* cubic Ba2CaWO6: hybrid DFT (HSE06) calculated minimum direct band gap 4.37 eV, ρ 6.67 g/cc, decomposition energy (negative if stable) -62 meV per atom [expt.: Ba2CaWO6 (I4/m): optical gap = 3.6 eV (at room temperature, from the onset of optical absorption)]